Simulation summary

compound & symmetry & method & remark & ΔHf [eV atom⁻¹] & experiment \\
\hline
ordered Cd₀.₆Zn₀.₄S & R3m & PET-OMat-S (machine-learned potential) & - & -0.69 & - \\
GaAlPSb & Pmm2 & PBE+D3(BJ) & doubtful: it includes the strain energy of another functional's geometry & -0.22 & - \\
ordered ZrSi₁.₅Ge₂.₅ & R3m & PET-MAD-S 1.6 (machine-learned potential) & - & 0.14 & - \\
W3CrO12 & R-3 & DFT (PBE) & - & -1.88 & - \\
BaSr₂Ru₃O₉ & P4/mmm & SevenNet-0 (machine-learned potential) & - & -1.76 & - \\
ordered Nb₁.₅Ta₁.₅Al & R32 & DFT (r2SCAN) & doubtful: it includes the strain energy of another functional's geometry & -0.19 & - \\
Ca₂SnPbO₆ & Fm3̄m & DFT (PBE) & - & -1.73 & - \\
MoCrGe₂S₂ & P2/m & DFT (PBEsol) & not the ground state & -0.16 & - \\
PbGe₃ & P4̄m2 & DFT (PBEsol) & - & 0.18 & - \\
PbSrZr₂O₆ & P4/mmm & SCAN & doubtful: it includes the strain energy of another functional's geometry & -3.18 & - \\
Ru2Ni5Ge2Si2 & P3m1 & MACE-MPA-0 (machine-learned potential) & - & -0.27 & - \\
Al5BN6 & R3 & MACE-MPA-0 (machine-learned potential) & - & -1.28 & - \\
In₂Ga₃AlSb₆ & P3m1 & PBE+D3(BJ) & - & -0.07 & - \\
alpha-Si₃N₄ & P31c & DFT (r2SCAN) & doubtful: it includes the strain energy of another functional's geometry & -1.32 & formation enthalpy = -828.7 kJ/mol, or -1.227 eV/atom (powder, 298.15 K, fluorine combustion calorimetry) \\
Zn₃SiO₅ & R3m & LAK & doubtful: it includes the strain energy of another functional's geometry & -2.03 & - \\
WTiSSe₃ & P3m1 & DFT (PBE) & doubtful: it includes the strain energy of another functional's geometry & -0.79 & - \\